Within r²SCAN, Be-doped zincblende GaN (12.5% cation substitution) with charge-compensating vacancies on 4.17% of the N sites (σ = 0, single SQS configuration, Ga₄₂Be₆N₄₆) (remark: not checked against measurements) is found to have a cell length a of 4.459 angstrom.

Within PBEsol, wurtzite ZnO ((0001) film at -2% biaxial strain) (remark: not checked against measurements) is found to have a cell length a of 3.165 angstrom and a c-axis lattice parameter of 5.317 angstrom.

Within PBEsol, Fe-doped wurtzite AlN with Fe on 4.17% of cation sites (σ = 0, single SQS configuration, Al₄₆Fe₂N₄₈) (remark: not checked against measurements) is found to have a cell length a of 3.117 angstrom and a c-axis lattice parameter of 4.991 angstrom.

Within PBEsol, polar orthorhombic (Pca21) Hf0.5Zr0.5O2 with Sr on 3.12% of the cation sites and compensating vacancies on 1.56% of the O sites ((001) film at -1% biaxial strain, one quasi-random Zr16Hf15SrO63 cell) (remark: not checked against measurements) is found to have a cell length a of 5.200 angstrom, a unit-cell parameter b of 4.990 angstrom and a c-axis lattice parameter of 5.115 angstrom.

Zr5Sb3S in P63/mcm was studied in r²SCAN, where its cell length a equals 8.463 angstrom and its c-axis lattice parameter equals 6.090 angstrom.

Y-doped wurtzite AlN with Y on 16.7% of cation sites ((0001) growth plane, 0% biaxial strain, disorder represented by a single quasi-random Al₄₀Y₈N₄₈ supercell) was studied in LDA (remark: not checked against measurements), where its cell length a equals 3.206 angstrom and its c-axis lattice parameter equals 5.030 angstrom.

wurtzite AlN with In on 41.7% of the cation sites (stress-free, one quasi-random Al28In20N48 cell) was studied in HSE06 (remark: not checked against measurements), where its cell length a equals 3.278 angstrom and its c-axis lattice parameter equals 5.283 angstrom.

Within PBEsol, polar orthorhombic (Pca21) ZrO2 with Mg on 6.25% of the cation sites and compensating vacancies on 3.12% of the O sites (stress-free, one quasi-random Zr30Mg2O62 cell) (remark: not checked against measurements) is found to have a cell length a of 5.228 angstrom, a unit-cell parameter b of 5.056 angstrom and a c-axis lattice parameter of 5.085 angstrom.

Within r²SCAN, Mo₃Si in Pm3̄n is found to have a cell length a of 4.890 angstrom. As measured, Mo3Si (Pm-3n) has a = 4.89 Å.

Within PBEsol, Ag₂Ba in P6/mmm is found to have a cell length a of 4.796 angstrom and a c-axis lattice parameter of 4.259 angstrom.

Sc-doped wurtzite GaN with Sc on 29.2% of cation sites (σ = 0, single SQS configuration, Ga₃₄Sc₁₄N₄₈) was studied in r²SCAN+rVV10, where its cell length a equals 3.282 angstrom and its c-axis lattice parameter equals 5.195 angstrom.

Within r²SCAN+rVV10, layered hexagonal (held flat) AlN with Ca on 4.17% of the cation sites and Ta on 2.08% of the cation sites (stress-free, one quasi-random Al45Ca2TaN48 cell) (remark: not checked against measurements) is found to have a cell length a of 3.326 angstrom and a c-axis lattice parameter of 4.184 angstrom.